Computed values

1. Rb2ClBr [P4/mmm]: PET-OMAD-S (machine-learned potential) maximum phonon frequency at Γ (simulation cell) 102.2 cm^-1
2. AgInTe2 [#166]: r²SCAN electronic density of states near the Fermi level (within about 0.4 eV) 0.426 states/eV per atom
3. defect chalcopyrite ZnGa2S4 [#82], neutral S self-interstitial (S_i), 35-atom supercell: GGA-PBEsol max. displacement of host atoms 1.210 angstrom
4. TiTaAl6 [#65], substitutional Nb impurity at the Ta site (Nb_Ta), 1-in-4 replacement: GGA-PBE substitution energy E_sub -0.4 eV
5. bixbyite Y2O3: SevenNet-l3i5 (machine-learned potential) E_form -3.6 eV/atom; vs experiment: formation enthalpy = -455.4 kcal/mol (cubic, 298 K)
6. Al6P4SbAs [Cm], (010) surface, 11.9 Å film: GGA-PBE ionization potential 5.0 eV
7. TiVSi4 [#38], (0 1 0) face, film 3.5 angstroms in thickness: BLYP electronic density of states near the Fermi level (within about 0.2 eV) 1.202 states/eV per atom
8. C1b MnPtSn, substitutional Ir impurity at the Pt site (Ir_Pt), Ir doping level: 12.5%: GGA-PBEsol a-axis length 6.114 angstrom, avg. dopant–NN distance (8 neighbors) 2.622 angstrom, relative change in volume per atom -0.262 %
9. CdMnS2 [#31], (1 0 0) face, film 8.2 angstroms in thickness: GGA-PBEsol ionization potential 5.0 eV
10. 6H-PbI2 [#156], freestanding sheet, layer count 2: PBE+D3(BJ) ionization potential 6.3 eV
11. ZrO2 [C2/m]: r²SCAN minimum interatomic distance 1.928 angstrom
12. Ag [#63]: PET-MAD-S 1.6 (machine-learned potential) volume 17 Å^3/atom; vs experiment: Ag (Fm-3m): volume = 16.87 Å³/atom (diffraction)